When fluorite-type platinum dialuminide (Fm-3m) is calculated with DFT (PBEsol) (remark: without LO-TO splitting), the highest optical phonon frequency at Γ is 299 cm⁻¹.
We ran DFT (PBE) on YScInN3 (P-3m1) (+3% biaxial strain in the (0001) plane) and found that its lattice parameter along the a axis is 3.444 Å, its cell length c is 16.00 Å, its ρ_calc is 5.876 g cm⁻³, its avg. NN distance rNN is 2.377 Å, its shortest center-to-vertex distance in the N coordination polyhedron is 2.320 Å and its d_max from N to its first coordination shell is 2.444 Å.
When Be2MgP2 (P-3m1) is calculated with DFT-LDA, the low-frequency dielectric constant is 16.6.
We ran hybrid DFT (HSE06) on a 2D sheet of molybdenum ditelluride (MoTe2) (remark: doubtful: this k-mesh is coarse for a metal) and found that its vacuum work function is 4.64 eV.
When ordered W0.5Mo0.5Se2 (P-6m2) (uniaxial strain ε = -0.75% along [0001]) is calculated with GFN1-xTB (tight binding), the average volume per atom is 19.2 Å^3/atom.
We ran DFT (r2SCAN) on tetragonal bilayer strontium ruthenate and found that its net spin moment is 0.35 μ_B/atom.
We ran HSE06@PBE on a 2D sheet of ordered Sb2Se1.5Te1.5 (+2.25% uniaxial strain along the shortest lattice vector) and found that its calculated bandgap is 0.86 eV.
We ran DFT (PBEsol) on Nb3Pt2Al7 (Fmmm) and found that its average volume per atom is 15.6 Å^3/atom.
When WReS2Se2 (R3m) is calculated with DFT (r2SCAN), the average DOS within approximately ±0.2 eV of the Fermi level is 0.522 states/eV per atom.
When NbZr2HfN4 (R3m) (uniaxial strain ε = +1.5% along [0001]) is calculated with MACE-MPA-0 (machine-learned potential), the strain energy per atom is 2.006 meV per atom and the uniaxial stress (tension positive) is 3.641 GPa.
When aluminum nitride (AlN) (P63/mmc) is calculated with DFT-LDA, the calculated Eg (direct) is 2.666 eV. Experimentally, AlN (F-43m) has a smallest direct gap of 5.93 eV (film, spectroscopic ellipsometry).
We ran DFT (PBEsol) on HfPt2Si (P21/m) and found that its average volume per atom is 16.7 Å^3/atom.
We ran PET-MAD-S 1.6 (machine-learned potential) on divanadium hydride (V2H) (C2/m) (+1.5% isotropic strain within the (001) plane) and found that its average volume per atom is 9.6 Å^3/atom.
We ran WC on Co3Si2 (P-6m2) and found that its average DOS within approximately ±0.2 eV of the Fermi level is 0.901 states/eV per atom, its spin polarization ratio near the Fermi energy is -28.77 % and its maximum site-projected spin moment is 0.614 Bohr magnetons.
We ran DFT (r2SCAN) on a 2D sheet of GeSSe (remark: doubtful) and found that its valence band maximum below the vacuum level is 6.35 eV.
We ran DFT (PBE) on magnesium oxide (MgO) (Fm-3m) (+1.2% isotropic strain within the (001) plane) (remark: without LO-TO splitting) and found that its highest optical phonon frequency at Γ is 401 cm⁻¹. Measurements on unstrained MgO (rocksalt, Fm-3m) find a highest zone-centre phonon of 401 cm⁻¹ (powder, IR absorption).
We ran MACE-MPA-0 (machine-learned potential) on Ti4CN3 (Pmmm) (+4.5% isotropic strain within the (001) plane) and found that its average volume per atom is 10.3 Å^3/atom.
We ran DFT-LDA on ordered Hg0.5Cd0.5Se0.5Te0.5 (P4/mmm) (remark: doubtful) and found that its average band velocity magnitude at EF is 7.218 10⁵ m/s.
When Sn3PO4F3 (R3) (-0.5% isotropic strain within the (0001) plane) is calculated with DFT (PBE), the CBM effective mass is 0.88 mₑ.
We ran DFT (PBEsol) on TiHf2Ba3O9 (P-3m1) and found that its lattice parameter along the a axis is 5.802 Å, its cell length c is 7.112 Å, its ρ_calc is 7.694 g cm⁻³ and its avg. NN distance rNN is 2.196 Å.
We ran DFT (r2SCAN) on a 2D sheet of BiSbSeTe2 and found that its lattice parameter along the a axis is 4.261 Å, its b-axis lattice constant is 7.399 Å, its avg. NN distance rNN is 3.004 Å, its vertical distance between the top and bottom atoms is 7.183 Å, its shortest center-to-vertex distance in the Sb coordination polyhedron is 2.961 Å and its d_max from Sb to its first coordination shell is 3.087 Å.
When Al3Y2BN6 (Cm) is calculated with DFT (PBE), the E_f is -1.05 eV atom⁻¹.
We ran DFT (PBEsol) on Co2GeWO7 (Cm) and found that its E_f is -1.40 eV atom⁻¹.
We ran PBE+U on Ni6GdAs4 (P-6m2) and found that its net spin moment is 0.65 μ_B/atom.